RaZnAm2S5 [I4/mcm, tetragonal] / HSE06 / theoretical electronic band gap: 1.25 eV
BaGe4O9 [P321] / GW (G0W0@r2SCAN) / theoretical electronic band gap: 6.16 eV
NaBaRhH6 [F-43m, cubic] / HSE06 / theoretical electronic band gap: 4.37 eV
U2Co3IrP4 [P-4m2, tetragonal] / r²SCAN / theoretical electronic band gap: 0.00 eV
MnCr2TiO6 [R3, rhombohedral] / r2SCAN+U / theoretical electronic band gap: 2.15 eV
Ce3Sb2N2 [C2/m, monoclinic] / r²SCAN / theoretical electronic band gap: 0.21 eV
ZrSnO4 [Cmmm, orthorhombic] / GW (G0W0@r2SCAN) / theoretical electronic band gap: 4.36 eV
C14H11FN2OS [P-1, triclinic] / r2SCAN+rVV10 / theoretical electronic band gap: 2.48 eV
YSc2As3 [Immm] / HSE06 / theoretical electronic band gap: 0.00 eV
Cu(SO2)2(PF6)2 [Fdd2, orthorhombic] / HSE06 / theoretical electronic band gap: 4.34 eV
La3NSe3 [P2_1/c, monoclinic] / HSE06 / theoretical electronic band gap: 2.06 eV
RbLi2SeCl [I4mm, tetragonal] / HSE06 / theoretical electronic band gap: 3.91 eV
Yb2Co2SiC [Immm] / HSE06 / theoretical electronic band gap: 0.00 eV
PrAuSn [P6_3/mmc, hexagonal] / HSE06 (remark: 4f levels left out) / theoretical electronic band gap: 0.00 eV
Ba2Fe2As4O11 [I4/mcm, tetragonal] / r2SCAN+U / theoretical electronic band gap: 2.93 eV
Rb5H4At [C2/m, monoclinic] / HSE06 / theoretical electronic band gap: 3.91 eV
C6H7Br2N [P2_1/c, monoclinic] / HSE06 / theoretical electronic band gap: 3.67 eV
MgAl2Se2S2 [R-3m, rhombohedral] / HSE06 / theoretical electronic band gap: 3.29 eV
NaLuGeO4 [Pnma] / HSE06 / theoretical electronic band gap: 5.51 eV
Ac2O2(CO3) [Cmcm, orthorhombic] / HSE06 / theoretical electronic band gap: 5.30 eV
SrCuCrSe3 [Cmcm, orthorhombic] / HSE06 / theoretical electronic band gap: 0.29 eV
Bi12FeO20 [I222, orthorhombic] / HSE06 / theoretical electronic band gap: 1.82 eV
Ba2Co2AlF11 [P32] / HSE06 / theoretical electronic band gap: 4.98 eV
TaPd4Cu5 [P-1, triclinic] / r²SCAN / theoretical electronic band gap: 0.00 eV
Na3NiCr3S8 [R-3m, rhombohedral] / HSE06 / theoretical electronic band gap: 0.89 eV
NaBa4Mn2O9 [P321, trigonal] / HSE06 / theoretical electronic band gap: 0.21 eV
Au14InSn [P4/mmm] / r²SCAN / theoretical electronic band gap: 0.00 eV
Eu3Os2O10 [C2/m, monoclinic] / r²SCAN / theoretical electronic band gap: 0.00 eV
Sr3InO [C2/c, monoclinic] / HSE06 / theoretical electronic band gap: 0.00 eV
Au7InAl2 [I4/mmm, tetragonal] / HSE06 / theoretical electronic band gap: 0.00 eV
luzonite-type InGa3N4 / GW (G0W0@r2SCAN) / theoretical electronic band gap: 2.29 eV [experiment: In0.25Ga0.75N (alloy, wurtzite, P63mc): band gap = 2.71 eV (film, spectroscopic ellipsometry)]
NaLi2ZnF6 [C2/c, monoclinic] / r²SCAN / theoretical electronic band gap: 0.07 eV